- Cu2CdSiSTeSe2 (#8): PBEsol volume per atom 22.3 Å3/atom
- LaHBrI (#160), 1 GPa: HSE06+D3 volume per atom 26.8 Å3/atom
- Rh2In2Sn (#164), (0001) plane strained biaxially by -1.5%: mBEEF volume per atom 18.5 Å3/atom
- GaAl4N3As2 (#160): MACE-MPA-0 (machine-learned potential) volume per atom 15.2 Å3/atom
- LiSbTe2 (#166): PET-OMAD-S+D3(BJ) (machine-learned potential) volume per atom 25.6 Å3/atom
- HfTa2WO10 (#99): PBEsol volume per atom 14.3 Å3/atom
- BiCuSeO (#129), 6 GPa: r2SCAN volume per atom 16.3 Å3/atom
- CsInZrF6 (C2): PET-MAD-S 1.6 (machine-learned potential) volume per atom 23.2 Å3/atom
- WPtRh (#107): HSEsol volume per atom 14.4 Å3/atom
- Mg6SSe2Te3 (#6), (100) plane strained biaxially by +2.4%: LDA volume per atom 29.1 Å3/atom
- silver aluminum sulfide (#160): r2SCAN volume per atom 18.4 Å3/atom [measured: AgAlS2 (P3m1): volume = 18.14 Å³/atom (diffraction)]
- ZrNi3B (Pm-3m): PBEsol volume per atom 11.8 Å3/atom
- YGa3N4 (#25): GFN1-xTB (tight binding) volume per atom 12.1 Å3/atom
- Cu2ZnSnSe4 (Pmn21): r2SCAN volume per atom 23.1 Å3/atom [measured: Cu2ZnSnSe4 (I-42m): volume = 22.93 Å³/atom (diffraction)]
- BiSb3Te6 (#8): LDA volume per atom 32.0 Å3/atom
- Mg2HgZnTe4 (#115): PET-MAD-S 1.6 (machine-learned potential) volume per atom 32.8 Å3/atom
- GaAlS3 (#9): PBEsol volume per atom 21.3 Å3/atom
- AgPbSeF (#129): r2SCAN volume per atom 20.3 Å3/atom
- CoNi3Cu2Sn2 (#69), 1.5 GPa: WC volume per atom 12.7 Å3/atom
- V2GaC MAX phase, (0001) plane strained biaxially by -1.5%: r2SCAN+SOC volume per atom 11.6 Å3/atom
- MgZn4S5 (#119): LDA volume per atom 19.3 Å3/atom
- BeCu2BrCl3 (#8), (010) plane strained biaxially by -0.8%: PET-OMat-S (machine-learned potential) volume per atom 21.5 Å3/atom
- SrHOI (P63mc), at 1.5 GPa: r2SCAN+D4 volume per atom 21.7 Å3/atom
- AlGa3P2N2 (#139): GAM volume per atom 13.4 Å3/atom